Calculated properties

Os4Cd3Si3 in C2/m, neutral Si vacancy (next to 2 Cd, 5 Os and 5 Si), 30-atom cell
functional: DFT-PBEsol
density of states within about 0.4 eV of the Fermi level: 0.676 states/eV per atom

L21 NbRu2Al
functional: PET-OMat-S (machine-learned potential)
volume: 14.9 Å³ per atom
observed: volume = 14.43 Å³/atom (diffraction)